Calculated properties

According to DFT-r2SCAN, Sr3LaMg8 [R3m, #160] has an average volume per atom of 30.6 Å3/atom.
According to DFT-r2SCAN, Sr2Np2N5 [Ima2] has an average volume per atom of 16.6 Å3/atom.
In experiments on C6H14F2MoN2O4 (C2/c), the volume is 9.67 Å³/atom (173 K, diffraction). According to r2SCAN+rVV10, C6H14F2MoN2O4 [C2/c, #15] has an average volume per atom of 9.1 Å3/atom.
At the DFT-r2SCAN level, TlLa(SeO3)2 [C2/c, #15] shows an average volume per atom of 17.7 Å3/atom.
At the DFT-r2SCAN level, K2AgMgF6 [P4/mmm, #123] shows an average volume per atom of 14.6 Å3/atom.
At the DFT-r2SCAN level, LaYV2O8 [I-4m2, #119] shows an average volume per atom of 14.2 Å3/atom.
At the DFT-r2SCAN level, RuRhPt [Pmmn, #59] shows an average volume per atom of 14.2 Å3/atom.
According to DFT-r2SCAN, BaMg4In2 [P4_2/mnm, #136] has an average volume per atom of 27.6 Å3/atom.
According to DFT-r2SCAN, Ba4YIr3O12 [C2/m, #12] has an average volume per atom of 14.6 Å3/atom.
According to DFT-r2SCAN, SrPdO3 [P6_3mc, #186] has an average volume per atom of 13.9 Å3/atom.
At the r2SCAN+rVV10 level, CdGa2Se2S2 [C2, #5] shows an average volume per atom of 23.9 Å3/atom.
According to DFT-r2SCAN, CaHg3 [P6_3/mmc, #194] has an average volume per atom of 24.6 Å3/atom.
According to DFT-r2SCAN, VFe2Pd [P4/mmm, #123] has an average volume per atom of 13.1 Å3/atom.
At the r2SCAN+rVV10 level, SrSmInBr6 [P-31c] shows an average volume per atom of 37.5 Å3/atom.
At the DFT-r2SCAN level, YRuIn3 [Pm-3m, #221] shows an average volume per atom of 21.3 Å3/atom.
According to DFT-r2SCAN, Ba3Sr4In [P4/mmm, #123] has an average volume per atom of 54.0 Å3/atom.
In experiments on NiAl (Pm-3m), the volume is 11.96 Å³/atom (diffraction). According to DFT-r2SCAN, nickel monoaluminide [P2_13, #198] has an average volume per atom of 12.0 Å3/atom.
At the DFT-r2SCAN level, Co2RhIr [P4mm, #99] shows an average volume per atom of 12.6 Å3/atom.
According to DFT-r2SCAN, Tl3CeRh2S6 [C2/m, #12] has an average volume per atom of 22.4 Å3/atom.
According to DFT-r2SCAN, In4GaSn [C2/m, #12] has an average volume per atom of 26.5 Å3/atom.
According to r2SCAN+rVV10, KCeZnSe3 [Cmcm, #63] has an average volume per atom of 28.5 Å3/atom.
According to DFT-r2SCAN, MnAu6Ge [I4/mmm, #139] has an average volume per atom of 17.5 Å3/atom.
At the DFT-r2SCAN level, V6Ru5Rh [C2/m, #12] shows an average volume per atom of 13.5 Å3/atom.
At the r2SCAN+rVV10 level, K2ZrAs2 [Ibam, #72] shows an average volume per atom of 33.7 Å3/atom.
At the DFT-r2SCAN level, PtZnAl [Cmcm, #63] shows an average volume per atom of 14.9 Å3/atom.
As measured, Rb2LiFeF6 (R-3m) has a volume of 14.37 Å³/atom (diffraction). At the r2SCAN+U level, 12R-Rb2LiFeF6 [R-3m] shows an average volume per atom of 14.2 Å3/atom.
At the DFT-r2SCAN level, LaIr2SnGe [P4/nmm, #129] shows an average volume per atom of 20.4 Å3/atom.
According to r2SCAN+rVV10, TlGeBrF2 [P2_1/m, #11] has an average volume per atom of 23.4 Å3/atom.
According to DFT-r2SCAN, Pd2ZrAl [R-3m, #166] has an average volume per atom of 16.6 Å3/atom.
At the r2SCAN+rVV10 level, CaLaSeS [R3m, #160] shows an average volume per atom of 25.4 Å3/atom.
At the DFT-r2SCAN level, La2ScSi2 [P4/mbm, #127] shows an average volume per atom of 25.6 Å3/atom.
According to DFT-r2SCAN, Ni2RuRh5 [I4/mmm] has an average volume per atom of 13.2 Å3/atom.